* AlB2-type MnB<sub>2</sub>: PET-OMat (a learned potential that was trained on PBE), at its own relaxed structure and not DFT's mean atomic volume 8 Å3/atom [experiment: volume 7.93 Å³/atom (diffraction)]
* tetragonal KO2 (I4/mmm): vdW-DF2 mean atomic volume 17 Å3/atom [experiment: volume 18.16 Å³/atom (diffraction)]
* LiBaB<sub>9</sub>O<sub>15</sub> (R-3c): r2SCAN+D4 mean atomic volume 11 Å3/atom [experiment: volume 11.43 Å³/atom (diffraction)]
* MoPt2-type VPt<sub>2</sub>: AM05 mean atomic volume 14 Å3/atom [experiment: volume 14.39 Å³/atom (diffraction)]